First-principles data

Compound; Space group; Case; Method; Remark; Result; experiment
TiSi3O8; P3; -; r2SCAN meta-GGA; doubtful: it includes the strain energy of another functional's geometry; formation energy -3.06 eV/atom; -
anti-CdCl2-type Cs2O; R-3m; -; DFT (PBEsol); -; "lowest optical phonon at the zone centre (negative if imaginary) 49.56 cm⁻¹; mean electronic relative permittivity 4.603; long-wavelength refractive index (mean over directions) 2.145"; -
Ca2RuNbO6; I4/m; keeping the Sr2RuNbO6 lattice; r2SCAN meta-GGA; -; theoretical band gap 0.00 eV; -
monoclinic lithium carbonate; -; -; rev-vdW-DF2; -; volume 10.0 Å³/atom; volume = 9.74 Å³/atom (diffraction)